Within r2SCAN+rVV10, Ba2Ag3AuSb4 [P-4m2, tetragonal] is found to have an electrons per atom (filled shells, Sb 5s) of 1.8, a band centre from the Fermi level (filled shells, Sb 5s) of -9.37 eV, an electrons per atom (filled shells, Sb 5p) of 4.0 and a band centre from the Fermi level (filled shells, Sb 5p) of -2.81 eV. Mg2Rh5PtB2 [P4/mbm] was studied in r²SCAN, where its states at the Fermi level per eV per atom of its element (Rh 4d) equals 0.97, its states at the Fermi level per eV per atom of its element (Pt 5d) equals 1.65 and its states at the Fermi level per eV per atom of its element (B 2p) equals 0.15. Within r²SCAN, Eu3BiHf4O14 [R-3m, rhombohedral] is found to have an electrons per atom (filled shells, Bi 6p) of 1.2, a band centre from the valence band top (filled shells, Bi 6p) of -3.86 eV, an electrons per atom (filled shells, Hf 5d) of 1.7, a band centre from the valence band top (filled shells, Hf 5d) of -3.30 eV, an electrons per atom (filled shells, O 2p) of 4.9 and a band centre from the valence band top (filled shells, O 2p) of -2.27 eV. Within r²SCAN, MgMnP [P4/nmm, tetragonal] is found to have a field gradient Vzz (Mg) of -1.52 ×10²¹ V/m², a field gradient's asymmetry (Mg) of 0.10, a quadrupole coupling size (Mg) of 7.33 MHz, a highest NQR line (Mg) of 2.19 MHz, a field gradient Vzz (Mn) of 2.57 ×10²¹ V/m² and a field gradient's asymmetry (Mn) of 0.26. Na6Cu9(PO4)8 [P-1, triclinic] was studied in r²SCAN, where its bulk modulus equals 67 GPa. Within r²SCAN, Mn2Ni9Zn [P4/mmm] is found to have a permittivity at 633 nm (ε1) of -4.8 and a permittivity at 633 nm (ε2) of 29. PtP2O6F2 [P-3, trigonal] was studied in r2SCAN+rVV10, where its distance to the next valence band equals 0.15 eV. Within r²SCAN, HoRhIn [P-62m, hexagonal] is found to have an electrons per atom (filled shells, In 5p) of 2.1 and a band centre from the Fermi level (filled shells, In 5p) of -2.69 eV. Fe5Si3 [Cmmm, orthorhombic] was studied in r²SCAN, where its volume equals 10.4 Å³ per atom. Measurements on Fe5Si3 (P63/mcm) find a volume of 11.58 Å³/atom (diffraction). Within r2SCAN+rVV10, Cs3Ce3PaSe8 [R-3m, rhombohedral] is found to have an electron mass (in the ab plane) of 35 m_e and an electron mass (along c) of 39 m_e. Within r2SCAN+rVV10, Pa2TeCl8 [C2/m] is found to have a distance to the next valence band of 0.10 eV. Zr6ZnIn5 [Cmmm] was studied in r²SCAN, where its elastic constant (C44) equals 85.0 GPa, its elastic constant (C55) equals 85.6 GPa and its elastic constant (C66) equals 47.7 GPa. Within r²SCAN, LaNiPdSi2 [I-4m2, tetragonal] is found to have a bulk modulus of 127 GPa. Within r2SCAN+U, bismuth iron oxide [R3m, rhombohedral] is found to have an elastic constant (C11) of 209 GPa, an elastic constant (C12) of 92.1 GPa, an elastic constant (C13) of 43.2 GPa, an elastic constant (C33) of 168 GPa, an elastic constant (C44) of 19.4 GPa and an elastic constant (C14) of -21.6 GPa. Within r²SCAN, VNi3Pt4 [I4/mmm, tetragonal] is found to have a magnetisation of 0.23 T and a spin polarisation at Fermi level of -65 %. Within r2SCAN+rVV10, Cs2Ge2S5 [C2/c, monoclinic] is found to have a mean Bader charge (Cs) of 0.83 e, a mean Bader charge (Ge) of 1.42 e and a mean Bader charge (S) of -0.90 e.